crystal, symmetry, case, functional, remark, result, lab value
PbSr2O4, "P21/c, no. 14", -, MACE-MPA-0 (machine-learned potential), -, bulk modulus B 62 GPa, -
FeCo7, P-6m2, -, GGA-PBEsol, -, enthalpy of formation 0.02 eV per atom, -
In2AgSc, "Pm-3m, no. 221", -, r²SCAN, -, V/N 21.3 A^3/atom, -
Pb2RhHf6, "P-62m, no. 189", uniaxially strained by -1% along [0001], r²SCAN, -, unit-cell parameter a 8.035 Å; unit-cell parameter c 3.455 Å; volumetric mass density 13.65 g/cm^3; mean nearest-neighbour (NN) spacing 2.852 Å; minimum first-shell coordination distance d_min of Hf 2.637 Å; maximum first-shell Hf–neighbour separation r_max 3.455 Å, -
ordered Ge0.75Si0.25C, "P-6m2, no. 187", -, rev-vdW-DF2, -, direction-averaged hole mass m_h (harmonic mean) 0.596 m_0, -
Y8Pd, P-62m, -, MEAM (force field), -, V/N 30.8 A^3/atom, -
LiSrP, "P63/mmc, no. 194", in the SrLiAs lattice, MACE-MPA-0 (machine-learned potential), -, Hill-averaged shear modulus G_H 26.51 GPa; Young's modulus E in the Hill approximation 64.19 GPa; single-crystal elastic constant C11 80.37 GPa; single-crystal elastic constant C12 23.80 GPa; single-crystal elastic constant C13 17.98 GPa; single-crystal elastic constant C33 57.90 GPa, -
ZnRu3Hf8, "P4/mmm, no. 123", -, MACE-MPA-0 (machine-learned potential), -, V/N 18.9 A^3/atom, -
Ga5AlSb3As3, P3m1, -, r²SCAN, -, V/N 25.9 A^3/atom, -
M'-LuTaO4, P2/c, -2% biaxial strain in the (100) plane, HSEsol, -, calculated lowest direct band-gap energy E_dir 5.787 eV, -
PbLi2F6, "R3, no. 146", -, TASK, doubtful, direction-averaged hole mass m_h (harmonic mean) 6.350 m_0, -
Ga5P3As2, C2, -, r²SCAN, -, calculated band gap 1.73 eV, "GaAs0.4P0.6 (alloy, F-43m): band gap 2.1 eV (300 K)"